First-principles data

At the G0W0 from r2SCAN level, Ge2P2S6 [Pc, monoclinic] shows a theoretical band gap by G0W0 of 3.28 eV.
According to r²SCAN, Ba3IrIn intermetallic [P21/c, monoclinic] has a net magnetic moment of 0.00 μB/atom.
At the QSGW level, ZnInAsSe [R3m, rhombohedral] shows a theoretical band gap of 1.49 eV.
At the r2SCAN+rVV10 level, TbH2Br [R-3m, rhombohedral] shows a volume of 15.7 Å³/atom.
According to HSE06+D3, the magnesium mercury telluride MgHg2Te3 [Cc, monoclinic] has a formation energy of -0.44 eV/atom.
At the RPBE level, the (115) facet of platinum silicide Pt6Si5 [P21/m, monoclinic] shows a surface energy of 1.26 J/m2.
According to HSE, the strontium lanthanum bismuth oxide Sr7LaBi16O48 [P-31m, trigonal] has a theoretical band gap of 0.00 eV.
At the r2SCAN+rVV10 level, the potassium dysprosium sulfide KDyS2 [R-3m, rhombohedral] shows a density of 4.35 g/cm³ and an energy above competing phases of -203 meV/atom.
According to band alignment (HSE06, as a correction to r2SCAN+rVV10), the (10-10) surface of Na3Ca3AlSb4 [P63mc] (atoms: as cut, against: water) has a margin for making hydrogen at pH 7 by HSE06 of 2.58 eV, a margin for making oxygen at pH 7 by HSE06 of -2.96 eV and a limiting margin for splitting neutral water by HSE06 of -2.96 eV.
According to GGA-PBEsol, Ta4CN [C2/m, monoclinic] has a volume of 13.4 Å³/atom.
At the r²SCAN level, the rubidium aluminum oxide Rb3AlO3 [C2/m, monoclinic] (remark: no self-trapped carrier was found) shows an electron self-trapping energy of 0.00 eV.
According to r²SCAN, NaSr2Ga7 intermetallic [C222, orthorhombic] has a bulk modulus of 48 GPa.
According to r2SCAN+U ΔSCF, scaled to measurement, Ba2TeBr2 [Pnma, orthorhombic] has an estimated energy of Ce³⁺'s lowest 4f-5d absorption of 2.93 eV.
According to r2SCAN+rVV10, the (011) facet of calcium indium selenide CaIn2Se4 [Cccm, orthorhombic] has a surface energy of 0.30 J/m2.
According to r²SCAN, the (110) facet of Fe7Au intermetallic [Im-3m, cubic] has a work function of 4.09 eV.
At the the study of a defect (r2SCAN+rVV10, along one configuration coordinate) level, a Sb atom occupying a Te lattice site in Cd2TeSe [P-4m2, tetragonal] shows a width of the defect's emission band at half its height, at 300 K of 0.28 eV and a defect's Huang-Rhys factor of 16.1.
According to HSE, wurtzite-stannite Cu2ZnGeS4 [Pmn21, orthorhombic] has a theoretical band gap of 1.83 eV. Experimentally, Cu2ZnGeS4 (Pmn21) has a band gap of 2.25 eV (wurtz-stannite, direct).
At the PBEsol-1/2 level, the magnesium mercury selenide Mg2HgSe3 [Cc, monoclinic] shows a band gap in PBEsol-1/2 of 2.42 eV.
According to the study of a defect (r2SCAN, against HSE06's band edges), a Cl interstitial defect in Bi2O2S [Pnnm, orthorhombic] has a defect's formation energy in mid-gap, under the growth that favours it of 1.04 eV and an interstitial's formation energy in mid-gap, from its element of -0.85 eV.
At the r²SCAN level, a dilute La dopant in magnesium zirconium nitride MgZr2N [R-3m, rhombohedral] shows a heat of solution of La of 0.67 eV, a heat of solution of La at saturation of 1.57 eV and a change of volume by one atom of La of 4.1 Å³.
According to r2SCANh, LTO La2CuO4 has a band gap by r2SCANh of 2.43 eV.
According to r²SCAN, a dilute Sb dopant in vanadium carbide V6C5 [P3112, trigonal] has a heat of solution of Sb on V's site of 5.94 eV, a heat of solution of Sb on V's site at saturation of 5.94 eV and a change of volume by one atom of Sb on V's site of 6.6 Å³.
At the HSE level, the cesium thulium tungsten oxide CsTmW2O8 [C2/c, monoclinic] shows a density of 8.14 g/cm³ and an energy above competing phases of 62 meV/atom.
At the r²SCAN level, the neodymium manganese gallium oxide Nd2MnGaO6 [P21/c, monoclinic] (remark: 4f moments left out; the magnetic order is undecided) shows a largest atomic moment of 3.28 μB, a magnetisation of 0.40 T and a lead of parallel spins over the best other order of -1 meV per magnetic atom. Measurements on Nd2MnGaO6 (alloy, Pnma) find an ordered moment of 2.8 μB (for Mn, 5 K, neutron powder diffraction) and a saturation moment per atom of 0.608 μB (5 K, magnetometry in a 5 T field).
According to r²SCAN, LiSrPd2As2 [P-3m1] has a formation energy of -0.86 eV/atom.
At the r²SCAN level, a dilute Y dopant in magnesium zirconium nitride MgZr5N6 [C2/m, monoclinic] shows a heat of solution of Y of -2.79 eV, a heat of solution of Y at saturation of 0.17 eV and a change of volume by one atom of Y of 7.5 Å³.
According to HSE, Bi4Te5Se [C2/m, monoclinic] has a theoretical least direct gap of 0.38 eV.
According to r²SCAN, Fe2CoGa4 [C2/m] has a largest atomic moment of 2.43 μB, a magnetisation of 0.00 T and a size of the spin polarisation at Fermi level of 0.00 %.
At the r²SCAN level, the (211) surface of YCu [Pm-3m] shows a surface energy of 1.27 J/m2.
According to r²SCAN, the thallium cadmium telluride Tl2CdTe2 [Ibam, orthorhombic] has a volume of 36.3 Å³/atom.
According to r2SCAN+rVV10, the potassium calcium platinum boride KCaPt6B2 [P6/mmm, hexagonal] has a volume of 15.4 Å³/atom.
At the r²SCAN level, anti-rutile Ti2N shows a shear modulus of 123 GPa and a Young's modulus of 309 GPa.